Calculated properties

Formula, Space group, Theory, Atomic volume [Å3/atom], measured
BrF₂IPb₂, #99, r2SCAN+rVV10, 23.9, -
LaB3O6, C2/c, PBE, 10.8, volume 10.53 Å³/atom (diffraction)
CrMn₂O₆Os, #146, r2SCAN+U, 10.6, -
LaN₂U, #166, PBE, 16.1, -
Sr2MnGaO5, P1, r2SCAN, 13.3, Sr2MnGaO5 (Ima2): volume 13.32 Å³/atom (diffraction)
W2O5Cl2, C2/c, r2SCAN+rVV10, 17.6, -
SmRhIn5, P4/mmm, r2SCAN, 23.2, -
RuSn₂, #225, r2SCAN, 21.2, RuSn2 (I4/mcm): volume 19.37 Å³/atom (diffraction)
BePSc, #109, r2SCAN, 13.8, -
Hf₂LuO₆Rb, #26, r2SCAN+rVV10, 13.1, -
CrNiRh, Pmma, r2SCAN, 12.5, -
Ba₄Cu₂O₉Sc₂, #69, r2SCAN, 16.0, -
Na3TlBr4, Pm-3m, r2SCAN+rVV10, 29.5, -
CsCuO₂, #63, PBE, 22.9, volume 21.59 Å³/atom (diffraction)
RaS₃Ti, #20, r2SCAN+rVV10, 23.8, -
AgCoCl3, R32, r2SCAN+rVV10, 20.6, -